Calculated properties

Q: What does PET-OMat-S (machine-learned potential) give for an isolated sheet of Br3Ti (uniaxial strain of -1.5% parallel to the shortest primitive vector)?
A: The energy relative to the unstrained structure is 0.551 meV/atom and the uniaxial stress (tension positive) is -0.277 N/m.

Task: estimate the PBE result for CdMgSe4Zn2 (space group P-42m, #111) (+2.4% (110) biaxial strain).
Answer: lattice strain perpendicular to the (110) planes -1.787 %

Q: What does PBEsol give for CoFe2Ni (space group P4/mmm, #123) (remark: doubtful)?
A: The E_form is 0.0 eV atom⁻¹.

Q: What does MACE-MPA-0 (machine-learned potential) give for AsTa (space group Fm-3m, #225)?
A: The volume per atom is 18 Å³ per atom.

Q: What does PBEsol give for Fe3Ge (space group Pm-3m)?
A: The electronic density of states near the Fermi level (within about 0.2 eV) is 0.751 states/eV per atom, the ⟨v_F⟩ is 2.438 10⁵ m/s, the spin polarization P close to the Fermi level is -62.52 % and the maximum atom-resolved spin moment is 2.100 μ_B.
As measured, it has an ordered moment of 2.2 μB (for Fe, magnetization and Mossbauer spectroscopy).

Q: What does PBEsol+U give for O4SiZr (space group C2, #5)?
A: The average electron effective mass is 0.67 m0.

Q: What does PBE+U give for CdNiO2 (space group R-3m, #166) (+1.2% (0001) biaxial strain)?
A: The maximum atom-resolved spin moment is 1.729 μ_B, the energy relative to the unstrained structure is 2.638 meV/atom and the mean in-plane stress σ_∥ (positive = tensile) is 3.028 GPa.

Task: estimate the RPBE result for paraelectric LiNbO3 (space group R-3c, #167).
Answer: hole effective mass (harmonic mean over directions) 1.938 m0